Y2NiSiS6 (space group P4/mmm) by GGA-PBE (remark: doubtful: it includes the strain energy of another functional's geometry) -> formation energy -1.0 eV/atom
tetragonal Ag2PdSn (space group P4/nmm) by PET-OMat-S (machine-learned potential) -> formation energy -0.2 eV/atom
Na6BiAs (space group P4/mmm) by DFT-LDA (remark: doubtful) -> Hill shear modulus 12.60 GPa, Hill-averaged Young's modulus 32.54 GPa, C11 50.65 GPa, C12 3.73 GPa, C13 23.37 GPa, C33 31.73 GPa
YF3 (space group Pm-3m) by GGA-PBEsol -> VRH Poisson's ratio 0.329
tetragonal gallium antimonide (GaSb) (space group I-4m2), -2.25% uniaxial strain parallel to [110] by DFT-LDA -> V/N 22 Å^3/atom
hcp ruthenium by GFN1-xTB (tight binding) -> min. optical phonon freq. at Γ (imag. as negative) 158.7 cm^-1
trigonal Al6P5As (space group P3m1) by PBE+D3 -> calculated lowest direct bandgap 2.333 eV
orthorhombic Cd3CSe (space group Pmmm) by DFT-LDA -> density of electronic states g(E) within roughly 0.2 eV on either side of the Fermi level 0.141 states/eV per atom
TaV2WCN3 (space group P3m1) by PET-OMAD-S (machine-learned potential) (remark: without LO-TO splitting) -> top zone-centre optical mode 708 cm^-1
monoclinic ordered W0.75Mo0.25Si2 (space group C2/m), 8 GPa by SevenNet-0 (machine-learned potential) -> V/N 13 Å^3/atom
orthorhombic GeSi2O6 (space group C222) by r²SCAN -> distance from silicon to the furthest atom in its first coordination sphere 1.612 Å
wurtzite aluminum phosphide, 4 GPa by GGA-PBEsol -> min. optical phonon freq. at Γ (imag. as negative) 89.35 cm^-1, direction-averaged optical dielectric constant 8.395 [expt.: AlP (zincblende, F-43m) at ambient pressure: electronic permittivity 7.6 (300 K)]
monoclinic GeHf5N8 (space group Pm) by HSE03 -> calculated Eg 2.1 eV
lead selenide (PbSe), 2D sheet, -0.5% in-plane uniaxial strain perpendicular to the shortest lattice vector by rVV10 -> me* 0.13 m₀
monoclinic ordered In0.25Ga0.25Al0.5As0.75Sb0.25 (space group P21), 6 GPa by DFT-LDA -> calculated Eg 0.8 eV
orthorhombic NbWCAs (space group Pmma) by r²SCAN -> V/N 14 Å^3/atom
trigonal PtCu (space group P3m1) by WC -> density of electronic states g(E) within roughly 0.2 eV on either side of the Fermi level 0.546 states/eV per atom
cubic LiAg2Sn (space group Pm-3m) by MACE-MPA-0 (machine-learned potential) -> isotropic aggregate VS 1.425 km s⁻¹, Debye temperature derived from elastic moduli 180.3 K
trigonal ordered CuGa0.5Al0.5O2 (space group P-3m1), +3% (0001) biaxial strain by GGA-PBE -> min. optical phonon freq. at Γ (imag. as negative) 61.16 cm^-1
orthorhombic HfNbTi2O8 (space group Pmmm), -1% (001) biaxial strain by r²SCAN -> a 3.020 Å, cell parameter along the b axis 6.585 Å, c lattice constant 6.712 Å, density 6.161 g/cm3, mean nearest-neighbour distance 1.983 Å, minimum distance from O to its nearest neighbors 1.954 Å
tetragonal perovskite barium titanate, +0.8% (100) biaxial strain by PBE+U (remark: doubtful) -> strain energy 1.430 meV atom⁻¹, half-trace of the in-plane stress tensor (compression negative) 2.172 GPa
rhombohedral CsZnAs3O6 (space group R3) by r²SCAN+D3(BJ) (remark: doubtful: it includes the strain energy of another functional's geometry) -> formation energy -1.4 eV/atom
NiAs-type palladium antimonide, +4.5% (10-10) biaxial strain by revTPSS -> V/N 21 Å^3/atom [expt.: unstrained PdSb (P63/mmc): volume 20.10 Å³/atom (diffraction)]
tetragonal Cu2ZnZrS4 (space group I-42m) by DFT-LDA (remark: doubtful) -> me* 0.72 m₀